Calculated properties

Compound	Symmetry	Case	Theory	Remark	Result	experiment
hexagonal HfSiC2	P63mc	-	LAK	-	mean electron effective mass 0.56 m_e	-
AlBAs2	P-6m2	-	rVV10	-	volume 24 Å³/atom	-
trigonal ordered Mg0.5Hg0.5Se	P3m1	-2.25% uniaxial strain along [1-100]	PBEsol	-	volume 27 Å³/atom	-
monoclinic CoPt2NiGe4	Pm	-	r2SCAN	-	lattice constant a 5.421 Å; lattice constant b 3.582 Å; lattice constant c 6.061 Å; density 11.26 g/cm³; mean distance to the nearest neighbour 2.383 Å; β of the conventional cell 90.25 °	-
orthorhombic RuCo2NiSi8	Cmmm	-	r2SCAN	-	density of states within about 0.4 eV of the Fermi level 0.304 states/eV per atom	-
monoclinic Co2Ni2GeSi3	Pm	-	PET-OMat-S (machine-learned potential)	-	lowest optical phonon at the zone centre (negative if imaginary) 131.0 cm⁻¹	-
GdZnAs	P21/m	-	PBE+U	-	volume 21 Å³/atom	-
Sc2AlN3	P-3m1	-	PBEsol	-	mean electron effective mass 0.30 m_e	-
tetragonal YMn8Fe4	I4/mmm	-	PBE	-	volume 13 Å³/atom	-
bcc Sb	-	-	r²SCAN+D3(BJ)	-	volume 26 Å³/atom	Sb (R-3m): volume 30.14 Å³/atom (diffraction)
trigonal Ga3Al3PSb5	P3m1	-	PBE	-	calculated smallest direct gap 0.202 eV	-
orthorhombic Ba2TiSnO6	Pmm2	+2% biaxial strain in the (001) plane	PBE	-	volume 14 Å³/atom	-
hexagonal MnGa2SnO6	P-6m2	-	PBEsol	-	lattice constant a 3.348 Å; lattice constant c 11.77 Å; density 5.947 g/cm³; mean distance to the nearest neighbour 2.010 Å	-
cubic FePdAgIn	F-43m	-	PBE	-	density of states at the Fermi level 0.627 states/eV per atom; mean Fermi velocity 4.440 10⁵ m/s; spin polarisation near the Fermi level -45.55 %; largest spin moment on one atom 2.955 μB	-
rhombohedral LiAgTa2O6	R3	-	PBEsol	-	volume 11 Å³/atom	-
rhombohedral Rh4SnAs	R-3m	-	LDA	doubtful: it includes the strain energy of another functional's geometry	formation energy -0.2 eV/atom	-